Task: estimate the HSE06@PBE result for cubic Al4CdMgO8 (space group F-43m, #216).
Answer: calculated E_g (direct) 5.287 eV

Q: What does GLLB-SC give for monoclinic AlO4Ta (space group C2/c, #15)?
A: The calculated E_g (direct) is 5.759 eV.

Q: What does PBE0 give for tetragonal BrIKRb (space group P4/mmm, #123) (biaxial ε_∥ = +3.6%, (001) plane)?
A: The calculated E_g (direct) is 5.573 eV.

Q: What does PBE give for monoclinic Ga3InO6 (space group Cm, #8) (biaxial ε_∥ = +2.4%, (100) plane)?
A: The calculated E_g (direct) is 1.325 eV.
In the lab, In0.5Ga1.5O3 (alloy, monoclinic beta-Ga2O3 type (dominant), C2/m) shows a band gap of 4.55 eV (film).

Q: What does LDA give for YTaO4 (space group P-4m2)?
A: The calculated E_g (direct) is 2.743 eV.
In experiments on YTaO4 (C2/c), the optical gap is 5.0 eV (single crystal, absorption edge from Tauc plots of polarized transmittance).

Task: estimate the PBE+D2 result for monoclinic NiPS3 (space group C2/m, #12).
Answer: calculated E_g (direct) 0.683 eV
In experiments on it, the band gap is 1.6 eV.

Q: What does GW (G0W0 from PBE) give for tetragonal perovskite O3PbTi ((110) plane strained biaxially by +1.6%, remaining dimensions unchanged)?
A: The calculated E_g (direct) is 4.031 eV.

Q: What does PBEsol give for hexagonal AlGaIn2O6 (space group P-6m2, #187) ([0001] axis strained uniaxially by +2.4%)?
A: The calculated E_g (direct) is 2.014 eV.

Task: estimate the GW (G0W0 from PBE) result for cubic O6SnSr2Zr (space group Fm-3m, #225).
Answer: calculated E_g (direct) 5.737 eV

Q: What does r2SCAN give for trigonal Al2BN6Y3 (space group P3m1, #156)?
A: The calculated E_g (direct) is 2.281 eV.

Q: What does HSE06@PBE give for Cs2TeCl6 (space group Fm-3m) (on the lattice of Rb2TeCl6)?
A: The calculated E_g (direct) is 3.550 eV.

Task: estimate the PBE0@PBE result for rhombohedral Ga2SSe (space group R3m, #160).
Answer: calculated E_g (direct) 2.447 eV

Q: What does HSE06 give for α-PbO2-type H2Mg (biaxial ε_∥ = -2%, (001) plane)?
A: The calculated E_g (direct) is 4.998 eV.

Q: What does PBE give for tetragonal MnO3Sr (space group I4/mcm, #140)?
A: The calculated E_g (direct) is 0.533 eV.
Measurements on MnO3Sr (4H hexagonal perovskite, P63/mmc) find a band gap of 2.5 eV (film, UV-Vis transmission).

Task: estimate the HSE03 result for wurtzite MgO (space group P63mc, #186).
Answer: calculated E_g (direct) 4.825 eV
When MgO (Fm-3m) is measured, the band gap is 7.8 eV.

Task: estimate the HSE06@PBE result for CaC2-type BaC2.
Answer: calculated E_g (direct) 3.336 eV